First-principles data

crystal	symmetry	system	theory	remark	cell volume per atom [Å3/atom]	measured
NiCuSnBi	P3m1, trigonal	-	rSCAN	-	19.1	-
IrCuAl₂	P4/mmm, tetragonal	-1% (100) biaxial strain	DFT (PBE)	-	13.4	-
Hg₃Cd₃STe₅	Pmmm, orthorhombic	at p = 3 GPa	r2SCAN meta-GGA	-	25.7	-
stannite Cu2HgSnSe4	I-42m	-	DFT (PBEsol)	-	24.1	volume 24.25 Å³/atom (diffraction)
GeHfO4	P21/m	-	DFT (PBEsol)	-	17.4	GeHfO4 (I41/a): volume 10.34 Å³/atom (diffraction)
HfTiN₂	P-6m2, hexagonal	-	DFT (PBEsol)	-	10.4	-
Ge3S2Se	P-3m1	-	DFT (PBEsol)	-	19.8	-
RuNiGa₂	P4/mmm, tetragonal	at p = 6 GPa	DFT-LDA	-	12.0	-
Mn₂SSe	P3m1, trigonal	-	BLYP	not the ground state	25.6	-
V₂CO	R-3m, rhombohedral	+2% (0001) biaxial strain	MACE-MPA-0 (machine-learned potential)	-	11.0	-
Y6ScAlN8	C2/m	-	SevenNet-0 (machine-learned potential)	-	13.6	-
YScAlN3	Imm2	-	PET-OMAD-S (machine-learned potential)	-	11.4	-
GeBiSbSe₄	I-4m2, tetragonal	-	MACE-MPA-0 (machine-learned potential)	-	27.2	-
Pt₃Hg	Pm-3m, cubic	-	r2SCAN meta-GGA	-	16.5	-
Pd₂NiGe₂Si	P-4m2, tetragonal	-2.4% (001) biaxial strain	DFT (PBEsol)	-	14.1	-
Ba₃SrH₆N₂Se₁₂	P-6, hexagonal	at p = 2 GPa	r2SCAN meta-GGA	-	22.5	-
PrN	Fm-3m, cubic	-	DFT (PBE)	-	16.3	volume 17.07 Å³/atom (diffraction)
TiAl	P-6m2, hexagonal	-1% (0001) biaxial strain	EAM (force field)	-	16.4	-
In₄PAs₂Sb	R3m, rhombohedral	-0.75% (0001) biaxial strain	GFN1-xTB (tight binding)	-	28.9	-
In₂Al₃P₂As₃	Imm2, orthorhombic	-	revTPSS	-	24.0	-
PdSb₂S₆	C2/m, monoclinic	-	rev-vdW-DF2	-	21.6	-
Sr₂HfNbO₆	P4/mmm, tetragonal	-	SevenNet-0 (machine-learned potential)	-	14.0	-
YSc2InN4	P2/m	-	r2SCAN+D3(BJ)	-	12.4	-
Hg4Te3Se	P-43m	+0.8% uniaxial strain along [110]	PET-OMAD-S (machine-learned potential)	-	33.2	-